Simulation summary

Task: estimate the DFT (PBEsol) result for tetragonal HfCd (P4/nmm).
Answer: formation enthalpy -0.11 eV/atom

Task: estimate the DFT (PBE) result for C40 tantalum digermanide (remark: doubtful: it includes the strain energy of another functional's geometry).
Answer: formation enthalpy -0.20 eV/atom

Task: estimate the DFT-LDA result for AlN (Fm-3m) (remark: doubtful: it includes the strain energy of another functional's geometry).
Answer: formation enthalpy -1.83 eV/atom
Experiment gives AlN (hexagonal, P63mc) a formation enthalpy of -1.64 eV/atom (298 K).

Q: What does DFT (PBEsol) give for monoclinic In<sub>2</sub>GaAlAs<sub>2</sub>N<sub>2</sub> (Pm) (remark: doubtful: it includes the strain energy of another functional's geometry)?
A: The formation enthalpy is -0.19 eV/atom.

Q: What does DFT (PBEsol) give for HfZrC2 (R-3m)?
A: The formation enthalpy is -0.97 eV/atom.

Task: estimate the DFT (PBE) result for monoclinic Sn<sub>2</sub>SiGe<sub>3</sub> (Cm) (remark: doubtful: it includes the strain energy of another functional's geometry).
Answer: formation enthalpy 0.10 eV/atom

Task: estimate the rSCAN result for tetragonal WGeSi (I4mm) (remark: doubtful: it includes the strain energy of another functional's geometry).
Answer: formation enthalpy -0.07 eV/atom

Q: What does PET-OMat-S (machine-learned potential) give for orthorhombic CaSn (Cmcm)?
A: The formation enthalpy is -0.66 eV/atom.
When CaSn (Cmcm) is measured, the formation enthalpy is -38 kcal/mol, or -0.824 eV/atom (298 K).

Task: estimate the DFT (PBE) result for Cd3SSeTe (P3m1) (remark: doubtful: it includes the strain energy of another functional's geometry).
Answer: formation enthalpy -0.52 eV/atom

Task: estimate the DFT (PBEsol) result for Fe5Pt3Ni4 (Pm).
Answer: formation enthalpy -0.12 eV/atom

Task: estimate the DFT (PBE) result for monoclinic Cu<sub>4</sub>BiAsP<sub>2</sub>S<sub>4</sub> (Pm) (remark: doubtful: it includes the strain energy of another functional's geometry).
Answer: formation enthalpy -0.14 eV/atom

Task: estimate the SCAN result for orthorhombic CrGe<sub>2</sub>Se<sub>2</sub>S (Immm) (remark: doubtful: it includes the strain energy of another functional's geometry).
Answer: formation enthalpy -0.34 eV/atom

Q: What does MACE-MPA-0 (machine-learned potential) give for orthorhombic PdCu<sub>7</sub> (Pmmm)?
A: The formation enthalpy is -0.04 eV/atom.

Task: estimate the MS2 result for a sheet of rhombohedral PbZnSe<sub>2</sub> (R3m) (1-layer slab) (remark: doubtful: it includes the strain energy of another functional's geometry).
Answer: formation enthalpy -0.36 eV/atom

Task: estimate the DFT (PBE) result for tetragonal ZrTi<sub>4</sub>N<sub>5</sub> (I4/m) (remark: doubtful: it includes the strain energy of another functional's geometry).
Answer: formation enthalpy -1.68 eV/atom

Q: What does MACE-MPA-0+D3(BJ) (machine-learned potential) give for trigonal lanthanum lutetium oxide (LaLuO<sub>3</sub>) (P3m1)?
A: The formation enthalpy is -3.71 eV/atom.

Q: What does r2SCAN meta-GGA give for HfZr2W3N6 (P3)?
A: The formation enthalpy is -1.18 eV/atom.

Task: estimate the r2SCAN+rVV10 result for rhombohedral SnPt<sub>2</sub>Se<sub>6</sub> (R-3) (remark: doubtful: it includes the strain energy of another functional's geometry).
Answer: formation enthalpy -0.45 eV/atom

Q: What does MACE-MPA-0 (machine-learned potential) give for monoclinic AlIn<sub>2</sub>P<sub>2</sub>As (Cm)?
A: The formation enthalpy is -0.33 eV/atom.

Q: What does DFT (PBE) give for Li2AgPd (Fm-3m) (remark: doubtful: it includes the strain energy of another functional's geometry)?
A: The formation enthalpy is -0.33 eV/atom.

Q: What does PET-OMat-S (machine-learned potential) give for Sc2Ge2S5 (P-3m1) (remark: doubtful: it includes the strain energy of another functional's geometry)?
A: The formation enthalpy is -1.10 eV/atom.

Task: estimate the DFT (PBEsol) result for orthorhombic palladium monogermanide.
Answer: formation enthalpy -0.51 eV/atom

Q: What does MACE-MPA-0+D3(BJ) (machine-learned potential) give for Hf2GeN2O3 (Cmc21)?
A: The formation enthalpy is -2.19 eV/atom.

Q: What does DFT (PBE) give for Si2SeS3 (C2)?
A: The formation enthalpy is -0.57 eV/atom.

Q: What does BLYP give for low cristobalite (silicon(IV) oxide) (remark: doubtful: it includes the strain energy of another functional's geometry)?
A: The formation enthalpy is -2.89 eV/atom.
Experiment gives it a formation enthalpy of -908.3 kJ/mol, or -3.138 eV/atom (298 K).

Task: estimate the PET-MAD-S 1.6 (machine-learned potential) result for trigonal Y<sub>2</sub>Ga<sub>4</sub>ScAlN<sub>8</sub> (P3m1).
Answer: formation enthalpy -1.06 eV/atom

Q: What does DFT (PBE) give for cubic Li<sub>2</sub>TaNbO<sub>6</sub> (Fm-3m) (remark: doubtful: it includes the strain energy of another functional's geometry)?
A: The formation enthalpy is -2.53 eV/atom.

Task: estimate the r2SCAN meta-GGA result for orthorhombic Li<sub>3</sub>Ag<sub>2</sub>F<sub>5</sub> (Immm) (remark: doubtful: it includes the strain energy of another functional's geometry).
Answer: formation enthalpy -2.32 eV/atom

Task: estimate the DFT (PBEsol) result for Al2B4P3N3 (C2).
Answer: formation enthalpy -0.30 eV/atom

Q: What does DFT-LDA give for triclinic Ba<sub>4</sub>Sn<sub>3</sub>PbS<sub>8</sub> (P1)?
A: The formation enthalpy is -1.53 eV/atom.

Task: estimate the DFT (PBEsol) result for monoclinic Mg<sub>6</sub>S<sub>2</sub>Se<sub>3</sub>Te (Pm).
Answer: formation enthalpy -1.19 eV/atom

Task: estimate the DFT (PBEsol) result for In6P2As2BiSb (C2).
Answer: formation enthalpy -0.09 eV/atom